| Compound | Space group | System | Theory | Remark | Computed energy band gap [eV] | experimental value |
|---|---|---|---|---|---|---|
| H$_3$CdSI$_3$ | P1 | ultrathin sheet, 1L | HSE06+D3 | - | 3.89 | - |
| YPtNi | P$\bar{6}$2m | - | r2SCAN+rVV10 | - | 0.00 | - |
| Ni$_2$AgCu$_5$(110) slab | Pmm2 | 4.2 Å slab | HSE06 | - | 0.00 | - |
| ordered Ru$_2$Si$_{0.75}$Ge$_{2.25}$ | P1 | - | TPSSh | doubtful: the cells may differ in a second way, such as a distortion that only some of them made, so their differences needn't come from the stated change | 0.81 | - |
| Zr$_3$Co$_2$Cu$_3$(10$\bar{1}$0) slab | P$\bar{6}$2m | 11.3 Å slab | HSE06 | - | 0.00 | - |
| Fe2Nb2O7 | C2/m | (010) surface, 8.1 Å film | PBEsol+DMFT | - | 1.85 | - |
| BaTiV2O8 | C2/m | (110) surface, 14.1 Å film | HSE06 | - | 2.29 | - |
| SrAu$_2$SnS$_4$ | I222 | - | vdW-DF2 | - | 1.00 | - |
| HfPdSi(001) slab | Pnma | 7.5 Å slab | r2SCAN | - | 0.00 | - |
| V$_2$Sn$_3$Se$_{10}$ | C2/m | - | HSE12s | - | 0.00 | - |
| BaGaGe | P$\bar{6}$m2 | - | WC | - | 0.00 | - |
| TiTeSe$_4$O$_{12}$ | P$\bar{1}$ | - | PBE0-1/3 | - | 4.41 | - |
| Y4ZnGa3 | Imm2 | - | HISS | - | 0.00 | - |
| Mg$_2$ZnO$_3$ | Cmc2$_1$ | - | HSEsol | - | 4.15 | - |
| InGa2Al2N5 | I4mm | (110) surface, 4.3 Å film | HSE06 | - | 1.68 | - |
| BiGaTeO$_6$(11$\bar{2}$0) slab | P312 | 5.2 Å slab | HSEsol+SOC | - | 3.69 | bulk BiGaTeO6 (P312): band gap 3.49 eV (298 K, UV-vis diffuse reflectance) |